First-principles data

PET-OMAD-S (machine-learned potential) gives AuNa3Br4 (space group I4/mmm, no. 139) an elastic constant C44 of 6.79 GPa, a Poisson's ratio (Hill average) of 0.339, a longitudinal speed of sound in a polycrystal of 2.710 km/s, a transverse speed of sound in a polycrystal of 1.336 km/s and an elastic Debye temperature of 152.9 K.

r²SCAN gives 3C-metallic silver an elastic constant C44 of 45.23 GPa, a Poisson's ratio (Hill average) of 0.369, a longitudinal speed of sound in a polycrystal of 3.712 km/s, a transverse speed of sound in a polycrystal of 1.689 km/s and an elastic Debye temperature of 219.2 K. When Ag (Fm-3m) is measured, the C44 is 46.1 GPa (A1, single crystal, 298 K, adiabatic), the Poisson's ratio is 0.37 (fcc, 298 K), the longitudinal speed of sound is 3640 m/s, the transverse speed of sound is 1590 m/s (from measured elastic properties) and the Debye temperature is 225 K (fcc, bulk value).

PET-OMAD-S (machine-learned potential) gives Li2TaVSe6 (space group R3) an elastic constant C44 of 10.88 GPa, a Poisson's ratio (Hill average) of 0.336, a longitudinal speed of sound in a polycrystal of 3.333 km/s, a transverse speed of sound in a polycrystal of 1.655 km/s and an elastic Debye temperature of 202.7 K.

r²SCAN gives Al2CuInO4 (space group P-6m2, no. 187) an elastic constant C44 of 48.64 GPa, a Poisson's ratio (Hill average) of 0.274, a longitudinal speed of sound in a polycrystal of 7.279 km/s, a transverse speed of sound in a polycrystal of 4.061 km/s and an elastic Debye temperature of 608.6 K.

LDA gives CsCl-type PtSc an elastic constant C44 of 61.35 GPa, a Poisson's ratio (Hill average) of 0.374, a longitudinal speed of sound in a polycrystal of 4.351 km/s, a transverse speed of sound in a polycrystal of 1.950 km/s and an elastic Debye temperature of 255.1 K. Experiment gives PtSc (Pm-3m) a Debye temperature of 227 K (CsCl type, calorimetric, extrapolated to 0 K).

PET-OMat-S (machine-learned potential) predicts that Ti3Co3Ge2Si (space group P-62m) has an elastic constant C44 of 104.0 GPa.

MACE-MPA-0 (machine-learned potential) gives Ga2InLuO6 (space group P-3m1, no. 164) an elastic constant C44 of 100.5 GPa, a Poisson's ratio (Hill average) of 0.308, a longitudinal speed of sound in a polycrystal of 6.047 km/s, a transverse speed of sound in a polycrystal of 3.186 km/s and an elastic Debye temperature of 462.7 K.

rigid-ion Morse (force field) gives rutile germanium(IV) oxide an elastic constant C44 of 168.9 GPa, a Poisson's ratio (Hill average) of 0.256, a longitudinal speed of sound in a polycrystal of 9.015 km/s, a transverse speed of sound in a polycrystal of 5.164 km/s and an elastic Debye temperature of 809.3 K. Experimentally, it has a C44 of 161.5 GPa (single crystal, ultrasonics), a Poisson's ratio of 0.256 (rutile, 293 K, Hill average of single-crystal elastic constants, ultrasonic pulse), a longitudinal speed of sound of 8.56 km/s (rutile, 298 K), a transverse speed of sound of 4.902 km/s (rutile, 293 K, Hill average of single-crystal elastic constants, ultrasonic pulse) and a Debye temperature of 773.3 K (rutile, 293 K, from elastic constants, Hill average of single-crystal elastic constants, ultrasonic pulse).

PBE predicts that fcc iridium has an elastic constant C44 of 256.1 GPa. Measurements on it find a C44 of 256 GPa (single crystal, 300 K).

PET-OMat-S (machine-learned potential) gives Li4Cr3NiO8 (space group R-3m) (remark: not the ground state) an elastic constant C44 of 33.38 GPa, a Poisson's ratio (Hill average) of 0.296, a longitudinal speed of sound in a polycrystal of 6.840 km/s, a transverse speed of sound in a polycrystal of 3.682 km/s and an elastic Debye temperature of 587.3 K.

PET-OMat-S (machine-learned potential) gives VHf2Ti2N5 (space group I4mm, no. 107) an elastic constant C44 of 104.6 GPa, a Poisson's ratio (Hill average) of 0.267, a longitudinal speed of sound in a polycrystal of 6.954 km/s, a transverse speed of sound in a polycrystal of 3.923 km/s and an elastic Debye temperature of 594.1 K.

MACE-MPA-0 (machine-learned potential) gives Li2VSe2 (space group P-4m2) an elastic constant C44 of 11.40 GPa, a Poisson's ratio (Hill average) of 0.300, a longitudinal speed of sound in a polycrystal of 3.587 km/s, a transverse speed of sound in a polycrystal of 1.919 km/s and an elastic Debye temperature of 229.9 K.

MACE-MPA-0 (machine-learned potential) gives In2PN (space group P-4m2, no. 115) an elastic constant C44 of 33.62 GPa.

MACE-MPA-0 (machine-learned potential) gives CuAlSn2O6 (space group R3) an elastic constant C44 of 54.45 GPa, a Poisson's ratio (Hill average) of 0.327, a longitudinal speed of sound in a polycrystal of 6.362 km/s, a transverse speed of sound in a polycrystal of 3.226 km/s and an elastic Debye temperature of 479.6 K.

SevenNet-l3i5 (machine-learned potential) gives Zr2Ta3NbN6 (space group P-6m2) an elastic constant C44 of 146.8 GPa, a Poisson's ratio (Hill average) of 0.286, a longitudinal speed of sound in a polycrystal of 6.609 km/s, a transverse speed of sound in a polycrystal of 3.621 km/s and an elastic Debye temperature of 537.2 K.

CHGNet 0.3.0 (machine-learned potential) predicts that BiMn2InO6 (space group R3) has an elastic constant C44 of 33.43 GPa, a Poisson's ratio (Hill average) of 0.353, a longitudinal speed of sound in a polycrystal of 4.449 km/s, a transverse speed of sound in a polycrystal of 2.123 km/s and an elastic Debye temperature of 305.5 K.